DFT results

DFT-PBE predicts that Lu1 O7 Sc1 Si2 (C2) has a lattice parameter along the a axis of 6.663 Å, a b lattice parameter of 8.715 Å, a c lattice constant of 4.740 Å, a D_calc of 4.794 g/cm³, a nearest-neighbor distance averaged over all atoms of 1.735 Å and an angle β between the conventional lattice vectors a and c of 102.3 degrees.
DFT-PBE predicts that the (100) In2 N1 P1 surface (Pmn21) (d_slab = 7.6 Å) has a theoretical smallest valence-to-conduction band gap at the same k-point of 0.937 eV.
DFT-PBEsol gives a neutral sulfur vacancy in a sheet of S1 Se1 W1 (36-atom supercell, elemental reference states) a formation enthalpy of 3.28 eV.
DFT-PBEsol gives the (001) diamond cubic Si surface (5.4-Å-thick slab passivated with hydrogen) a theoretical E_g of 1.91 eV. When bulk Si (diamond, Fd-3m) is measured, the band gap is 1.11 eV (298 K).
DFT-r2SCAN gives the (11-20) C1 Ge1 Si1 Sn1 surface (P3m1) (d_slab = 7.4 Å) a theoretical E_g of 0.47 eV.
DFT-PBEsol gives Ba4Ti2PtO10 (Cmce) a lattice parameter along the a axis of 5.743 Å, a b lattice parameter of 13.27 Å and a c lattice constant of 13.05 Å. Measurements on it find a = 5.77, b = 13.33, c = 13.09 Å (on the paper's own axes).
DFT-PBE predicts that the (0001) surface of trigonal Te (P3121) (4.0 Å film) has an E_surf of 0.42 J/m2.
MACE-MPA-0 (machine-learned potential) predicts that neutral cadmium on the sodium site (site 1 of 2) in Br8 Cd1 Li3 Na3 (C2/m) (30-atom supercell, elemental reference states) has a formation enthalpy of 2.30 eV.
DFT-PBE predicts that N1 Se3 Tl3 (R3m) has a lattice parameter along the a axis of 9.869 Å, a c lattice constant of 6.919 Å, a D_calc of 7.376 g/cm³, a nearest-neighbor distance averaged over all atoms of 2.479 Å and a mean nearest-neighbor distance d_NN(Se) of 1.951 Å.
DFT-r2SCAN predicts that Ba1 C1 Cl1 Hf1 (R3m) has a near-Fermi-level density of states (DOS, window half-width ≈ 0.4 eV) of 0.336 states/eV per atom.
DFT-PBE predicts that Cd substituting for Ru in Bi2RuFeO6 (R3) (1 in 4) (remark: not the ground state; doubtful) has a near-Fermi-level density of states (DOS, window half-width ≈ 0.4 eV) of 0.468 states/eV per atom, a DOS spin polarization near E_F of 4.25 %, a total magnetic moment per cell of 14.72 Bohr magnetons and a highest spin moment of any atom of 3.426 Bohr magnetons.
PBE+D3(BJ) gives Se8 Ta1 Zr3 (P2/m) a mean atomic volume of 23.2 Å^3/atom.
mBJ gives Cs1 F6 K1 Mg2 (Fm-3m) a theoretical E_g of 10.14 eV.
DFT (LDA) gives C substituting for N (site 2 of 5) in Ga6N5P (Cm) (20% C) a theoretical highest occupied to lowest unoccupied eigenvalue gap of 0.000 eV.
DFT (LDA) gives the (0001) layered hexagonal AlN surface (d_slab = 18.8 Å) an E_vac − E_VBM of 5.40 eV. Measurements on AlN (P63mc) find an ionisation energy of 9.5 eV (air-exposed epitaxial film, unchanged after sputter and anneal, synchrotron ARUPS).
HSE06@PBE predicts that the (11-20) Bi1 F4 Na1 surface (R-3m) (d_slab = 4.0 Å) has an electron affinity of 1.94 eV.
DFT-PBEsol predicts that the (100) polar orthorhombic ZrO2 surface (d_slab = 8.0 Å) has an E_vac − E_VBM of 7.27 eV.
DFT-r2SCAN gives neutral niobium on the tungsten site in Al12 Nb1 Ti1 W2 (I4/mmm) (32-atom supercell, elemental reference states) a formation enthalpy of -1.35 eV.
r2SCAN+rVV10 gives a neutral oxygen vacancy (next to 1 Ge, 1 Hf and 1 Si) in Ge2 Hf1 O8 Si1 (P2) (24-atom supercell) a theoretical max. energy gap near E_F of 1.983 eV and a theoretical highest occupied to lowest unoccupied eigenvalue gap of 1.983 eV.
DFT (LDA) gives C1 Hf2 N3 Nb2 (Pm) (in-plane biaxial strain of -0.75%, (001) orientation ({0001} in the parent hexagonal cell)) a near-Fermi-level density of states (DOS, window half-width ≈ 0.4 eV) of 0.307 states/eV per atom.
PET-MAD-S 1.6 (machine-learned potential) predicts that As4 B3 Ga1 (P-43m) has a formation energy per atom of -0.02 eV per atom.
rigid-ion Morse (force field) predicts that the (001) surface of SrNiO2 (Cmcm) (5.6 Å film) has an E_surf of 1.05 J/m2.
PBE+D3(BJ) predicts that the (010) Bi1 Br1 Cd1 O2 surface (P21/m) (d_slab = 6.3 Å) has an E_vac − E_VBM of 5.91 eV.
DFT-PBEsol gives the (010) surface of W2Mo (Fmmm) (8.9 Å film) a vacuum work function of 4.89 eV.